{"formula": "Sr4Zn", "sg": "I4/mmm", "xc": "DFT-HSE06", "density of states within about 0.2 eV of the Fermi level [states/eV per atom]": 1.000, "shear modulus (Hill average) [GPa]": 9.98, "Young's modulus (Hill average) [GPa]": 24.40, "elastic constant C11 [GPa]": 34.72, "elastic constant C12 [GPa]": 0.28, "elastic constant C13 [GPa]": 8.77}
{"formula": "Ag5Rb", "sg": "P6/mmm, #191", "xc": "DFT (LDA)", "remark": "doubtful", "density of states within about 0.2 eV of the Fermi level [states/eV per atom]": 0.244}
{"formula": "SnGe5C2", "sg": "Cmm2", "xc": "DFT (LDA)", "density of states within about 0.2 eV of the Fermi level [states/eV per atom]": 0.119}
{"formula": "RuTi2Mg3", "sg": "P4/mmm, #123", "case": "with the lattice vectors of Mg3Sc2Ru", "xc": "HSE12+SOC", "remark": "doubtful: the run may have ended in a false, metastable or unconverged electronic or spin state", "density of states within about 0.2 eV of the Fermi level [states/eV per atom]": 0.578}
{"formula": "MgTiN2", "sg": "I41/amd", "xc": "DFT-PBEsol", "density of states within about 0.2 eV of the Fermi level [states/eV per atom]": 0.027}
{"formula": "PdCa3As4", "sg": "Immm, #71", "case": "with the lattice vectors of Sr3PdAs4", "xc": "SCAN", "density of states within about 0.2 eV of the Fermi level [states/eV per atom]": 0.271}
{"formula": "AlZnNiZr", "sg": "P-6m2, #187", "xc": "BLYP", "density of states within about 0.2 eV of the Fermi level [states/eV per atom]": 0.348}
{"formula": "InAg2PdCo", "sg": "P3m1, #156", "xc": "r²SCAN+rVV10", "density of states within about 0.2 eV of the Fermi level [states/eV per atom]": 0.492, "spin polarisation near the Fermi level [%]": -25.34, "largest spin moment on one atom [μB]": 2.085}
{"formula": "AlB3P2As2", "sg": "P3m1, #156", "xc": "WC", "density of states within about 0.2 eV of the Fermi level [states/eV per atom]": 0.153}
{"formula": "BiInScO2", "sg": "I4mm, #107", "case": "ε_biax = -2.4% in the (001) plane", "xc": "DFT-HSE06", "density of states within about 0.2 eV of the Fermi level [states/eV per atom]": 0.157, "energy relative to the unstrained cell [meV/atom]": 14.60, "mean in-plane stress, positive in tension [GPa]": -5.583}
{"formula": "Mo7Ge", "sg": "Pm-3, #200", "xc": "DFT-r2SCAN", "density of states within about 0.2 eV of the Fermi level [states/eV per atom]": 0.737}
{"formula": "AgY2Mg", "sg": "P4mm, #99", "xc": "DFT-PBEsol", "density of states within about 0.2 eV of the Fermi level [states/eV per atom]": 1.254, "mean Fermi velocity [10⁵ m/s]": 2.457, "shear modulus (Hill average) [GPa]": 19.71, "Young's modulus (Hill average) [GPa]": 52.51, "elastic constant C11 [GPa]": 72.91, "elastic constant C12 [GPa]": 40.48}
{"formula": "Ga2Cu2S5", "sg": "P-3m1, #164", "case": "with the lattice vectors of Mn2Ga2S5", "xc": "rVV10", "remark": "doubtful", "density of states within about 0.2 eV of the Fermi level [states/eV per atom]": 0.496}
{"formula": "SnCdSe2", "sg": "P4/mmm, #123", "xc": "HSEsol", "density of states within about 0.2 eV of the Fermi level [states/eV per atom]": 0.146}
{"formula": "FeB", "sg": "Cmcm, #63", "xc": "r²SCAN+rVV10", "density of states within about 0.2 eV of the Fermi level [states/eV per atom]": 0.468, "mean Fermi velocity [10⁵ m/s]": 3.902, "spin polarisation near the Fermi level [%]": -48.64, "largest spin moment on one atom [μB]": 2.033, "experiment": "FeB (Pnma): ordered moment = 1.1 μB (for Fe, 4 K, magnetisation)"}
{"formula": "WSSe", "sg": "C2/m, #12", "xc": "DFT (LDA)", "density of states within about 0.2 eV of the Fermi level [states/eV per atom]": 0.349}